crystal	symmetry	system	functional	remark	computed electronic band gap [eV]	experimental value
δ-Y2S3	P21/m	-	SCAN	-	1.9	band gap 2.58 eV (monoclinic)
rhombohedral perovskite CsGeI3	-	-	HSEsol	-	1.0	band gap 1.6 eV
Na2CdGe2S6	Cc	with r2SCAN cell and atomic positions	mTASK	-	3.8	-
GdMnO3	Pnma	-	revPBE	-	0.2	band gap 1.2 eV (UV-visible absorption)
Ba9SrTi10O30	P4	-	revPBE+D3	-	1.9	-
weissbergite (TlSbS2)	-	geometry: r2SCAN-rVV10	DD-RSH-CAM with spin-orbit coupling	-	1.9	band gap 1.54 eV (300 K, indirect, electroabsorption)
ZnGa2O4 spinel	-	with r2SCAN cell and atomic positions	HSE06	-	4.4	-
orthorhombic Bi2WO6	Pca2_1	with r2SCAN cell and atomic positions	B3LYP	-	3.7	-
MnGeO3	Pbca	-	r2SCAN+U	-	1.8	-
CaMgSi	Pnma	-	HSE06+D3	-	0.2	band gap 0.26 eV (photoemission)
Dy4GaSbS9	Aea2	with r2SCAN cell and atomic positions	LC-ωPBE	4f levels left out	7.9	band gap 2.58 eV (orthorhombic)
orthorhombic Ca2Ge	-	with r2SCAN cell and atomic positions	HSE06	-	0.7	-
LiN3	C2/m	-	LDA	-	3.7	-
Rb4Ge(P2Se6)2	Pca2_1	geometry: r2SCAN-rVV10	HSE06 with spin-orbit coupling	-	2.2	Rb4Ge(P2Se6)2 (orthorhombic): band gap 2.0 eV
alpha-MoO3	Pnma	on the r2SCAN+rVV10 structure	B3LYP	it relaxed far from the starting structure	3.6	band gap 3.2 eV (orthorhombic alpha-MoO3)
defect chalcopyrite HgIn2Te4	-	geometry: r2SCAN-rVV10	mTASK	-	1.7	band gap 0.86 eV
CsGdZnTe3	Cmcm	geometry: r2SCAN-rVV10	HSE06	-	2.1	band gap 2.12 eV (orthorhombic, approximate)
Cs2SO4	Pnma	-	PBE0	-	7.6	-
Fe2SiO4	Pnma	-	PBE0	-	3.9	-
monoclinic Li2ZrO3	C2/c	-	PBE0	-	6.3	smallest direct gap 5.5 eV (powder, UV-vis diffuse reflectance)
Bi2Mo3O12	P2_1/c	with r2SCAN cell and atomic positions	HISS	-	4.2	band gap 2.88 eV
t-Te	-	geometry: r2SCAN-rVV10	HISS	-	0.8	band gap 0.34 eV (direct)
Na6Si3OS8	P21/c	-	PBEsol	-	3.4	Na6Si3OS8 (monoclinic): band gap 3.57 eV
siderite (FeCO3)	R-3c	-	B3LYP	-	3.8	-